[rev-vdW-DF2] rhombohedral Sc₂SnSe₄ [R-3m]: energy of formation = -1.30 eV/atom
[r2SCAN+rVV10] MnGeO4 [C2/m]: bulk modulus = 82 GPa
[PBEsol] monoclinic CoRu₄WMo₂ [C2/m], at 2.5 GPa: density of states within about 0.2 eV of the Fermi level = 0.860 states/eV per atom
[PET-MAD-S 1.6+D3(BJ) (machine-learned potential)] trigonal Fr₃HI₂ [P-3m1]: energy of formation = -1.26 eV/atom
[HSE06] cubic Cu₄IrTi [F-43m]: volume = 12.6 Å³/atom
[BEEF-vdW] orthorhombic Ga₃CoZr₄ [Pmm2]: density of states within about 0.2 eV of the Fermi level = 0.733 states/eV per atom
[TM] monoclinic Ga₄Se₃S₂ [C2/m] (remark: doubtful: it includes the strain energy of another functional's geometry): energy of formation = -0.50 eV/atom
[PBEsol] hexagonal Na₂Ga₂GeSn [P-6m2]: volume = 20.7 Å³/atom
[PET-MAD-S 1.6 (machine-learned potential)] orthorhombic Ag₅Ge [Amm2]: energy of formation = 0.10 eV/atom
[TASK] rhombohedral TaZrHfS₆ [R3]: density of states within about 0.2 eV of the Fermi level = 0.380 states/eV per atom
[r2SCAN] MgCuSb2 [P4/nmm]: volume = 21.8 Å³/atom
[r2SCAN] tetragonal PdBaBN [P4/nmm], on the lattice of CaPdBN: calculated band gap = 0.00 eV
[rMS-RPBEl] rhombohedral NiMn₃Si₄ [R3]: density of states within about 0.2 eV of the Fermi level = 0.475 states/eV per atom, spin polarisation near the Fermi level = -18.35 %, largest spin moment on one atom = 0.496 μB
[LDA] rhombohedral VNa₃Te₄ [R3m]: volume = 28.0 Å³/atom
[r2SCAN] triclinic PtCuF₆ [P-1] (remark: doubtful): mean electron mass = 5.00 m_e
[HSEsol] tetragonal MnSrAs [P4/nmm], at 4.5 GPa (remark: doubtful: it relaxed to a cell whose proportions differ from the given one's by over 8%): bulk modulus = 65 GPa
[r2SCAN] rhombohedral Mn₃TaHf₂ [R-3m]: transverse speed of sound in a polycrystal = 2.466 km/s, elastic Debye temperature = 323.0 K
[r2SCAN+D4] C8O4S2 [Pnnm]: volume = 14.1 Å³/atom; vs lab value: C8O4S2 (Pca21): volume 14.67 Å³/atom (diffraction)
[rev-vdW-DF2] Ba2BiTaO6 [C2/m], +2% uniaxial strain along [100]: energy relative to the unstrained cell = 3.457 meV/atom, uniaxial stress, positive in tension = 3.205 GPa
[r2SCAN] tetragonal SnCoLa₅ [P4/mmm], -2.4% biaxial strain in the (001) plane: strain normal to the (001) plane = 2.922 %
[LDA] tetragonal V₂CsS₂O [P4/mmm] (remark: doubtful: it includes the strain energy of another functional's geometry): energy of formation = -1.59 eV/atom
[PBE+U] Cd3FeGe2O8 [Pmc21]: energy of formation = -1.77 eV/atom
[PET-OMat-S (machine-learned potential)] tetragonal Ni₃CoCa₂P₄ [P-4m2]: elastic constant C44 = 71.41 GPa, Poisson's ratio (Hill average) = 0.292, longitudinal speed of sound in a polycrystal = 6.227 km/s, transverse speed of sound in a polycrystal = 3.374 km/s, elastic Debye temperature = 460.1 K
[N12] AlTa₂C MAX phase [P6₃/mmc]: calculated band gap = 0.00 eV; vs lab value: band gap 0 eV (211 MAX phase, a metal, no gap)